Computed values

compound  space group  system  lab value  method  remark  result
Pb3ZnTe4  C2/m  -  -  PET-OMAD-S (machine-learned potential)  -  formation energy per atom -0.3 eV per atom
CdZnTe2  R3m  shear strain of +6.75% between the [1-100] and [0001] directions  -  PET-MAD-S 1.6 (machine-learned potential)  -  E_strained − E_unstrained 6.398 meV atom⁻¹; τ 0.953 GPa
Zr3RhCu2Al3  P-62m  -  -  r²SCAN  -  theoretical electronic band gap 0.0 eV
SrGa2O4  Pnma  at the lattice parameters of SrAl2O4  -  r²SCAN  -  lowest zone-center optical phonon frequency (negative if imaginary) 103.5 1/cm
AgAlGeSe3S  P1  -  -  GGA-PBEsol  -  formation energy per atom -0.5 eV per atom
GaAlB2P4  Amm2  -  -  r²SCAN  -  theoretical density 3.194 g/cm³; average nearest-neighbor distance ⟨dNN⟩ 2.115 Å; lattice parameter along the a axis 3.488 Å; lattice parameter b 6.970 Å; c 10.36 Å; avg. NN distance at the P site (4 neighbors) 2.178 Å
Ba4Ag2AsP  P2/m  -  -  GGA-PBEsol  doubtful  mean high-frequency relative permittivity 11.43; κl,avg (300 K) 0.825 W/m-K; mean κ_lat of the monoisotopic crystal at T = 300 K 0.826 W/m-K; polarization-averaged long-wavelength refractive index 3.381
Cs2Al2P2S  C2/m  +2% (001) biaxial strain, out-of-plane dimension fixed  -  HSE12s+SOC  -  theoretical lowest direct bandgap 2.755 eV; E_strained − E_unstrained 6.097 meV atom⁻¹; half-trace of the in-plane stress tensor (compression negative) 1.669 GPa
CdHe2TiF6  Fm-3m  -  -  LDA (VWN)  -  theoretical lowest direct bandgap 4.874 eV
B20 RuGe  P213  +1% uniaxial strain along [110], other dimensions held  unstrained RuGe (B20 cubic, P213): band gap 0.15 eV (ceramic, electrical resistivity)  MS2  -  theoretical electronic band gap 0.2 eV
ScSnIO6  P312  -1.2% biaxial strain in the (0001) plane  -  r²SCAN  -  total (electronic + ionic) dielectric constant 57
VPt  P4/mmm  -  -  GGA-PBEsol  -  formation energy per atom -0.6 eV per atom
ZnPtSb  F-43m  -  -  r²SCAN  -  electron-phonon coupling constant λ 0.496; average distance an electron travels between collisions at 300 K 9.892 nm
Mg4PdTl  I422  -  -  HSE  -  lowest zone-center optical phonon frequency (negative if imaginary) 68.69 1/cm
TiAg2  P6/mmm  -  -  PET-OMat-S (machine-learned potential)  -  volume 17 Å³/atom
Ti3Pt  P6_3/mmc  -  -  r²SCAN  -  lowest zone-center optical phonon frequency (negative if imaginary) -98.77 1/cm